{"compound": "WFe2Ni", "space_group": "I-4m2", "method": "SevenNet-l3i5 (machine-learned potential)", "elastic constant C44 [GPa]": 152.6, "Poisson's ratio (Hill average)": 0.366, "longitudinal speed of sound in a polycrystal [km/s]": 5.710, "transverse speed of sound in a polycrystal [km/s]": 2.622, "elastic Debye temperature [K]": 383.1}
{"compound": "chalcopyrite AgGaSe2", "method": "r2SCAN", "elastic constant C44 [GPa]": 21.02, "Poisson's ratio (Hill average)": 0.362, "longitudinal speed of sound in a polycrystal [km/s]": 3.820, "transverse speed of sound in a polycrystal [km/s]": 1.775, "elastic Debye temperature [K]": 203.9, "observed": "C44 21.2 GPa (inelastic neutron scattering), Debye temperature 156 K (chalcopyrite)"}
{"compound": "CoCuSn6", "space_group": "R-3", "method": "PET-OMat-S (machine-learned potential)", "elastic constant C44 [GPa]": 20.08, "Poisson's ratio (Hill average)": 0.390, "longitudinal speed of sound in a polycrystal [km/s]": 3.208, "transverse speed of sound in a polycrystal [km/s]": 1.361, "elastic Debye temperature [K]": 159.8}
{"compound": "NbMo", "space_group": "Fd-3m", "method": "PBEsol", "elastic constant C44 [GPa]": 66.84, "Poisson's ratio (Hill average)": 0.334, "longitudinal speed of sound in a polycrystal [km/s]": 6.026, "transverse speed of sound in a polycrystal [km/s]": 3.011, "elastic Debye temperature [K]": 397.0, "observed": "Nb0.5Mo0.5 (alloy, bcc, Im-3m): Debye temperature 380 K (calorimetric)"}
{"compound": "CuAlTe2", "space_group": "P3m1", "method": "r2SCAN", "elastic constant C44 [GPa]": 17.50, "Poisson's ratio (Hill average)": 0.315, "longitudinal speed of sound in a polycrystal [km/s]": 3.956, "transverse speed of sound in a polycrystal [km/s]": 2.057, "elastic Debye temperature [K]": 226.7, "observed": "CuAlTe2 (chalcopyrite, I-42d): Debye temperature 303 K"}
{"compound": "CaLa5", "space_group": "P4/mmm", "method": "MACE-MPA-0 (machine-learned potential)", "elastic constant C44 [GPa]": 23.68, "Poisson's ratio (Hill average)": 0.217, "longitudinal speed of sound in a polycrystal [km/s]": 2.969, "transverse speed of sound in a polycrystal [km/s]": 1.785, "elastic Debye temperature [K]": 175.3}
{"compound": "Sc4InAl", "space_group": "P-6m2", "method": "MACE-MPA-0 (machine-learned potential)", "elastic constant C44 [GPa]": 50.99, "Poisson's ratio (Hill average)": 0.219, "longitudinal speed of sound in a polycrystal [km/s]": 5.738, "transverse speed of sound in a polycrystal [km/s]": 3.443, "elastic Debye temperature [K]": 402.4}
{"compound": "IrPd", "space_group": "Fddd", "method": "PET-OMat-S (machine-learned potential)", "elastic constant C44 [GPa]": 113.0, "Poisson's ratio (Hill average)": 0.325, "longitudinal speed of sound in a polycrystal [km/s]": 4.806, "transverse speed of sound in a polycrystal [km/s]": 2.447, "elastic Debye temperature [K]": 333.0}
{"compound": "KLi2AsBr6", "space_group": "R-3", "method": "PET-OMAD-S (machine-learned potential)", "elastic constant C44 [GPa]": 4.52, "Poisson's ratio (Hill average)": 0.267, "longitudinal speed of sound in a polycrystal [km/s]": 2.600, "transverse speed of sound in a polycrystal [km/s]": 1.466, "elastic Debye temperature [K]": 156.1}
{"compound": "TaNbW4", "space_group": "P-3m1", "method": "MACE-MPA-0 (machine-learned potential)", "elastic constant C44 [GPa]": 139.2, "Poisson's ratio (Hill average)": 0.340, "longitudinal speed of sound in a polycrystal [km/s]": 5.355, "transverse speed of sound in a polycrystal [km/s]": 2.635, "elastic Debye temperature [K]": 344.7}
{"compound": "Mo2WPt12", "space_group": "I4/m", "method": "EAM (force field)", "elastic constant C44 [GPa]": 62.49, "highest zone-centre vibration of the computed cell [cm⁻¹]": 169.2, "energy of mixing from MoPt4 and WPt4 in the I4/m structure [meV/atom]": -0.640, "Poisson's ratio (Hill average)": 0.410, "longitudinal speed of sound in a polycrystal [km/s]": 3.879, "transverse speed of sound in a polycrystal [km/s]": 1.516}
{"compound": "AgLaO2", "space_group": "R-3m", "method": "PBEsol", "elastic constant C44 [GPa]": 8.66, "Poisson's ratio (Hill average)": 0.390}
{"compound": "SrAl2As2", "space_group": "P63/mmc", "method": "PBEsol", "elastic constant C44 [GPa]": 36.93, "Poisson's ratio (Hill average)": 0.231, "longitudinal speed of sound in a polycrystal [km/s]": 5.285, "transverse speed of sound in a polycrystal [km/s]": 3.125, "elastic Debye temperature [K]": 355.6}
{"compound": "L12 Fe3Ga", "method": "r2SCAN", "elastic constant C44 [GPa]": 129.0, "largest spin moment on one atom [μB]": 2.554, "Poisson's ratio (Hill average)": 0.350, "observed": "Fe3Ga (Fm-3m): ordered moment 2.18 μB (for Fe, 298 K, site D)"}
{"compound": "Ba3Mo2O9", "space_group": "R-3c", "method": "PET-OMAD-S (machine-learned potential)", "elastic constant C44 [GPa]": 13.47, "highest zone-centre vibration of the computed cell [cm⁻¹]": 820.4, "Poisson's ratio (Hill average)": 0.330, "longitudinal speed of sound in a polycrystal [km/s]": 4.282, "transverse speed of sound in a polycrystal [km/s]": 2.156, "elastic Debye temperature [K]": 295.8}
{"compound": "Ca2MgCu4", "space_group": "I4/mcm", "method": "PET-OMAD-S (machine-learned potential)", "elastic constant C44 [GPa]": 21.10, "Poisson's ratio (Hill average)": 0.413, "longitudinal speed of sound in a polycrystal [km/s]": 3.843, "transverse speed of sound in a polycrystal [km/s]": 1.478, "elastic Debye temperature [K]": 183.9}